DFT results

Crystal, Space group, System, Functional, Calculated Eg (direct) [eV], measured
wurtzite Si₀.₅Ge₀.₅, -, at p = 2 GPa, HSE06@PBE, 1.149, -
MgZnO2, Pmn21, +2% biaxial strain in the (001) plane, HSE06@PBE, 3.663, "MgZnO2 (alloy, P63mc): band gap 4.5 eV (film)"
AsClGa₂, "Pmn2₁, no. 31", "+2.25% shear, axes [001] and [010]", LAK, 0.990, -
zinc-blende strontium oxide, -, -, LDA, 3.403, "SrO (Fm-3m): smallest direct gap 5.79 eV (at X, at an unstated temperature, by optical measurements, on a single crystal)"